First-principles data

SbAs (No. 160), (11-20) facet, slab thickness = 14.2 Å; r²SCAN+D4 (remark: doubtful: the gap is so narrow that the bands may be crossed or inverted); calculated band gap: 0.14 eV; vs expt.: bulk SbAs (R3m): band gap 0 eV (metallic, no gap)
SnGeSi4N8 (No. 6), neutral N vacancy (V_N) (site 3 of 8), vs. pure elements, 28 atoms/cell; PBE; formation energy: 2.63 eV
VNbTa4N6 (No. 174); optB88-vdW; density of states within about 0.4 eV of the Fermi level: 0.199 states/eV per atom
CoRh (No. 166), (11-20) facet, slab thickness = 9.1 Å; PBE; density of states within about 0.2 eV of the Fermi level: 1.485 states/eV per atom; spin polarisation near the Fermi level: -26.87 %; largest spin moment on one atom: 1.941 μB
GaIn2As2Sb (No. 8), neutral Ga vacancy (V_Ga), 30-atom simulation cell; LDA (remark: doubtful); net spin moment of the cell: 0.217 μB; largest spin moment on one atom: 0.069 μB
AlN (No. 216); PW91; volume: 10.7 Å³ per atom; vs expt.: AlN (P63mc): volume 10.43 Å³/atom (diffraction)
Rh5Ti3 (No. 55), Hf atom occupying a Ti lattice site (Hf_Ti) (12-fold site), doped with 16.7% hafnium; PBEsol; density of states within about 0.4 eV of the Fermi level: 0.530 states/eV per atom
Ni3RuSi8 (Pm-3m); MS2; density of states within about 0.4 eV of the Fermi level: 0.202 states/eV per atom
HfTiN2 (Pmmn); PBEsol; formation energy: -1.95 eV per atom
Ga2AlAs3 (No. 156); r2SCAN; formation energy: -0.51 eV per atom
NiCuO4 (Imma), Sn substituting for Ni, 1 in 4; PBEsol; lattice constant a: 5.730 Å; lattice constant b: 5.736 Å; lattice constant c: 8.146 Å; mean distance from the doped site to its 6 nearest neighbours: 2.084 Å; change in volume per atom: 5.044 %
TaCrS4 (No. 187), neutral Cr vacancy (V_Cr), 24-atom simulation cell; rev-vdW-DF2 (remark: doubtful: the cell, or its vacuum, may be too small for this result); density of states within about 0.4 eV of the Fermi level: 0.596 states/eV per atom; spin polarisation near the Fermi level: 7.07 %; net spin moment of the cell: 1.766 μB; largest spin moment on one atom: 0.812 μB
Ge3Si (No. 160), (11-20) facet, film thickness: 9.9 Å, termination: H; PBEsol; ionization energy: 4.41 eV
zinc blende AlAs (No. 216), (1 1 0) facet, slab thickness = 6.1 Å; PBEsol; ionization energy: 5.38 eV; vs expt.: AlAs (F-43m): ionisation energy 6 eV
SnZnNa2O4 (No. 12), (0 1 0) facet, slab thickness = 4.7 Å; PBEsol+D3 (remark: doubtful: the gap is so narrow that the bands may be crossed or inverted); calculated band gap: 0.13 eV
InSc5N6 (No. 12), C atom occupying a N lattice site (C_N) (next to 1 In and 5 Sc), 1 out of 12; PBEsol; lattice constant a: 16.57 Å; lattice constant b: 3.202 Å; lattice constant c: 5.508 Å; mean distance from the doped site to its 6 nearest neighbours: 2.267 Å; change in volume per atom: 0.900 %
SiGe (No. 164), Bi atom occupying a Ge lattice site (Bi_Ge) (next to 4 Si), 1 out of 16; PET-OMat-S (machine-learned potential); substitution energy: 1.44 eV
HfTi2CN2 (No. 44), (0 1 0) facet, slab thickness = 8.7 Å; BLYP; work function: 2.51 eV
K3NaH4 (Pm-3m); PBE; bulk modulus: 16 GPa
Td-WTe2, nanosheet, thickness of 3 layers; PBE+D3(BJ); work function: 4.35 eV; vs expt.: WTe2 (Pmn21): work function 4.9 eV ((001) face, laser ARPES)
TiAl2BaO6 (No. 148); PBE; shear modulus (Hill average): 52.28 GPa; Young's modulus (Hill average): 135.3 GPa; elastic constant C11: 260.8 GPa; elastic constant C12: 76.68 GPa; elastic constant C13: 35.10 GPa; elastic constant C33: 191.2 GPa
RuWO4 (No. 65), (1 0 0) facet, slab thickness = 6.8 Å; PBEsol; mean distance to the nearest neighbour: 1.893 Å; distance between the film's outermost nuclei: 6.684 Å; shortest distance between two atoms: 1.791 Å
GaAl2As3 (Cm), neutral As vacancy (site 1 of 6), 36-atom cell; LDA (remark: doubtful); net spin moment of the cell: 0.299 μB; largest spin moment on one atom: 0.065 μB
Pb2Au4As3Sb (No. 8); PBEsol; formation energy: 0.10 eV per atom
CuLaOSe (No. 129), (1 0 0) facet, slab thickness = 6.1 Å; PBEsol; calculated band gap: 1.02 eV; vs expt.: bulk CuLaOSe (P4/nmm): band gap 2.8 eV (direct)
ZnMgO2 (No. 6), neutral Mg vacancy (V_Mg) (site 3 of 3), 24-atom simulation cell; PBEsol; net spin moment of the cell: 1.999 μB; largest spin moment on one atom: 0.376 μB
rutile HfO2 (P42/mnm), neutral O vacancy, 24-atom cell, O-rich; MACE-MPA-0 (machine-learned potential); formation energy: 6.24 eV
NbPS (Immm), (001) surface, 18.0 Å film; PBE; surface energy: 1.16 J/m²
CsGeBr2Cl (No. 8), (0 1 0) facet, slab thickness = 8.0 Å; BLYP; ionization energy: 5.82 eV
MoSi4C5 (P3m1); r2SCAN; formation energy: -0.10 eV per atom
Co2Nb (No. 227); PBEsol; lattice constant a: 6.637 Å; vs expt.: a = 6.758 Å (C15 Cu2Mg type)
SnAgAu2 (No. 63), (0 0 1) facet, slab thickness = 4.9 Å; LDA (remark: doubtful); density of states within about 0.2 eV of the Fermi level: 0.389 states/eV per atom